Q: What does DFT (PBEsol) give for the (100) surface of SrMg2SnSi (I4mm) (6.9 Å film)?
A: The computed E_gap is 0.00 eV.

Q: What does HSE06 hybrid DFT give for a (010)-oriented surface of CuGe2As3 (Cc, no. 9) (17.8 Å film)?
A: The computed E_gap is 0.00 eV.

Q: What does HSE03 give for a (11-20)-oriented surface of Co3Mn3Si2 (R3m, no. 160) (7.9 Å film)?
A: The computed E_gap is 0.00 eV.

Task: estimate the HSE06+D3(BJ) result for AsP3 (Cm) (remark: doubtful).
Answer: computed E_gap 0.40 eV

Q: What does HSE06 hybrid DFT give for the (11-20) surface of InAlAsSb (P3m1) (8.6 Å film)?
A: The computed E_gap is 1.69 eV.

Task: estimate the WC result for a (010)-oriented surface of Ge5S2SeTe2 (Cm, no. 8) (5.9 Å film).
Answer: computed E_gap 0.36 eV

Q: What does DFT (PBEsol) give for Ti4C3Sb (C2/m)?
A: The computed E_gap is 0.00 eV.

Q: What does HSE06 hybrid DFT give for a (0001)-oriented surface of Al4Co3 (R-3m, no. 166) (19.2 Å film)?
A: The computed E_gap is 0.00 eV.

Task: estimate the HSE06 hybrid DFT result for SnHgAg2S3Te (Cm, no. 8).
Answer: computed E_gap 0.77 eV

Q: What does HSE06 hybrid DFT give for a (100)-oriented surface of GaCd2AgSe4 (I-42m, no. 121) (12.0 Å film)?
A: The computed E_gap is 1.71 eV.
As measured, bulk GaCd2AgSe4 (phase not stated) has a band gap of 1.7 eV (293 K, approximate value).

Q: What does GW (G₀W₀@PBE) give for BaCaScTaO6 (F-43m)?
A: The computed E_gap is 4.90 eV.

Q: What does AM05 give for a (110)-oriented surface of Ga2Ta3Zr (Fmm2, no. 42) (6.7 Å film)?
A: The computed E_gap is 0.00 eV.

Task: estimate the HSE12s+SOC result for a (110)-oriented surface of VHf2C3 (I4/mmm, no. 139) (6.7 Å film).
Answer: computed E_gap 0.00 eV

Task: estimate the N12-SX result for the (10-10) surface of RbTlI2 (R-3m) (8.7 Å film).
Answer: computed E_gap 3.17 eV

Task: estimate the HSE06 hybrid DFT result for GeSi5 (P2/c).
Answer: computed E_gap 1.08 eV

Task: estimate the HSE06 hybrid DFT result for Cd2STe (R3m).
Answer: computed E_gap 0.89 eV

Task: estimate the r2SCAN+D3(BJ)-ATM result for BaIrIn2 (Cmcm).
Answer: computed E_gap 0.00 eV

Q: What does HSE06 hybrid DFT give for Ni2RuFe5Co8 (Fmm2, no. 42)?
A: The computed E_gap is 0.00 eV.

Task: estimate the r2SCAN+D3(BJ)-ATM result for Li2O (Fm-3m).
Answer: computed E_gap 5.81 eV
Experiment gives it a band gap of 8.0 eV.

Q: What does HSE03 give for a (010)-oriented surface of Ga5Co2La (Immm, no. 71) (10.2 Å film)?
A: The computed E_gap is 0.00 eV.

Task: estimate the DFT (PBEsol) result for a slab cut parallel to the (100) plane of Rh2Ge (about 11 Å thick, with Au for the outermost Rh).
Answer: computed E_gap 0.00 eV

Q: What does HSE06 hybrid DFT give for SnAg2BaS3Se (P1, no. 1)?
A: The computed E_gap is 1.18 eV.

Q: What does HSE06 hybrid DFT give for the (110) surface of MgPtNiAl (F-43m) (8.5 Å film)?
A: The computed E_gap is 0.00 eV.

Q: What does HSE06 hybrid DFT give for the (10-10) surface of YCoGa (P-62m) (6.0 Å film)?
A: The computed E_gap is 0.00 eV.